First-principles data

GeBiSbTe4 (#160), free-standing 2D crystal, 1 monolayer by r2SCAN+rVV10 (remark: doubtful: it includes the strain energy of another functional's geometry) -> formation energy -0.10 eV per atom
C54 TiSi2 (Fddd), (100) surface, 6.0 Å film by PBE -> mean distance to the nearest neighbour 2.495 Å, distance between the film's outermost nuclei 4.778 Å, shortest distance between two atoms 2.462 Å
indium gallium aluminum arsenide InGa$_{2}$Al$_{3}$As$_{6}$ (P1, No. 1) by PBEsol+D3(BJ) -> calculated widest gap near the Fermi level 0.643 eV, calculated gap between filled and empty levels 0.643 eV
CoAg (P4/nmm), (110) surface, 3.9 Å film by PBE -> magnetic moment 0.93 μB per atom
tantalum oxide Ta$_{2}$O$_{5}$ (Cmmm, No. 65), (010) surface, 13.1 Å thick film by PBE -> electron affinity 4.64 eV; vs measured: Ta2O5 (phase not stated): electron affinity 3.2 eV
Ga2AlAs2Sb (Pmn21), (100) surface, 4.1 Å film by vdW-DF-C09 -> ionization energy 5.12 eV
PtNi$_{7}$ intermetallic (C2/m, No. 12) by LDA -> density of states within about 0.4 eV of the Fermi level 1.579 states/eV per atom, spin polarisation near the Fermi level -53.22 %, largest spin moment on one atom 0.699 μB
vulcanite (CuTe) (Pmmn), sheet, 2 layers by PBE+D3(BJ) -> mean distance to the nearest neighbour 2.593 Å, height between the outermost atoms 10.80 Å, mean spacing of the layers 6.860 Å
lithium aluminum gallium oxide Li$_{3}$Al$_{2}$GaO$_{6}$ (C2/m, No. 12), (010) surface, 12.8 Å thick film by PBEsol -> electron affinity 2.56 eV
GeSiN$_{2}$O(010) (Cm, No. 8), 8.9 Å thick film by HSEsol -> ionization energy 7.52 eV
cobalt nickel silicide Co$_{3}$NiSi$_{8}$ (I4/mmm, No. 139), neutral cobalt vacancy (VCo) (site 2 of 2), 24 atoms per supercell by PBE -> density of states within about 0.4 eV of the Fermi level 0.255 states/eV per atom
Th2SiGe (Pmc21), (010) surface, 17.6 Å film by r²SCAN -> mean distance to the nearest neighbour 2.893 Å, distance between the film's outermost nuclei 16.20 Å, shortest distance between two atoms 2.642 Å
ordered Ga$_{0.6}$Al$_{0.4}$P$_{0.4}$As$_{0.6}$ (R3m, No. 160), neutral antisite gallium on the phosphorus sublattice (GaP) (next to 4 Al), 30-atom supercell, referenced to the pure elements by r²SCAN (remark: doubtful: it includes the strain energy of another functional's geometry) -> formation energy 3.59 eV
GeSb$_{2}$Te$_{4}$ (R3m, No. 160), germanium-site aluminum (AlGe), on 1 of 4 sublattice sites by SCAN (remark: doubtful: it includes the strain energy of another functional's geometry) -> substitution energy -0.39 eV
Si$_{2}$Ge$_{2}$H, freestanding sheet by PBE -> electron affinity 3.89 eV
In2Ga2AlP5 (Imm2), (010) surface, 7.9 Å film by HSE06 -> calculated band gap 1.81 eV
lanthanum nickel silicide LaNi$_{2}$Si (R$\bar{3}$m, No. 166), (11$\bar{2}$0) surface, 8.0 Å thick film by PBEsol -> work function 3.79 eV
orthorhombic GeS, freestanding sheet, 2 monolayers by rev-vdW-DF2 -> mean distance to the nearest neighbour 2.434 Å, height between the outermost atoms 7.907 Å, mean spacing of the layers 5.294 Å
Cs4WSeO6 (P3), neutral Cs vacancy (site 4 of 4), 36-atom cell, from the pure elements by LDA -> formation energy 3.30 eV
α-quartz SiO$_{2}$(0001) (P3$_{2}$21, No. 154), 16.3 Å thick film by PBEsol -> electron affinity 4.57 eV; vs measured: SiO2 (amorphous): electron affinity 0.9 eV (298 K)
Pt2GeSi (Pmn21) by PBEsol -> lattice constant a 3.627 Å, lattice constant b 5.707 Å, lattice constant c 6.015 Å, density 13.10 g/cm³, mean distance to the nearest neighbour 2.461 Å, shortest distance between two atoms 2.424 Å
SnPt2S3Se3 (P3m1), neutral Sn interstitial, 36-atom cell, from the pure elements by rev-vdW-DF2 -> formation energy 0.91 eV
yttrium scandium indium nitride YSc$_{2}$In$_{2}$N$_{5}$ (Immm, No. 71), nitrogen-site silicon (SiN) (next to 2 In and 4 Sc), x_Si = 10% by r²SCAN (remark: doubtful: the moment doesn't fit the electron count, so bands are partly filled on this k-mesh) -> calculated gap between filled and empty levels 0.000 eV
CdGeI$_{6}$ (P312, No. 149), freestanding sheet, 1-layer by PBE+D3 (remark: doubtful: it includes the strain energy of another functional's geometry) -> formation energy -0.47 eV per atom
ordered GaSe$_{0.5}$S$_{0.5}$ (R3m, No. 160), freestanding sheet, 2 monolayers by optB88-vdW (remark: doubtful) -> electron affinity 4.53 eV
ScV$_{2}$N$_{2}$Br (P$\bar{6}$m2, No. 187) by PBEsol -> lattice constant a 3.072 Å, lattice constant c 9.289 Å
TiPtSe3Te (Pm) by rev-vdW-DF2 -> density of states within about 0.2 eV of the Fermi level 0.205 states/eV per atom
rock-salt RbCl (Fm-3m), (001) surface, 16.7 Å film by LDA -> electron affinity 1.73 eV; vs measured: RbCl (Fm-3m): electron affinity 0.5 eV (film, photoelectric yield with synchrotron radiation)
indium telluride InTe (R3m, No. 160), freestanding sheet, 2 monolayers by PBE+D3(BJ) (remark: doubtful) -> electron effective mass 0.12 electron masses
Au(111), 7.1 Å thick film by PW91 (remark: doubtful: it includes the strain energy of another functional's geometry) -> surface energy 0.63 J/m²; vs measured: Au (Fm-3m): mean surface energy 1.35 J/m² (solid-vapor)
Mo(111), 5.4 Å thick film by PBEsol -> surface energy 3.43 J/m²; vs measured: Mo (Im-3m): mean surface energy 1.96 J/m² (at melting point)
lithium copper sulfide LiCuS$_{2}$ (Pnnm, No. 58), (100) surface, 8.8 Å thick film by PBE -> electron affinity 5.21 eV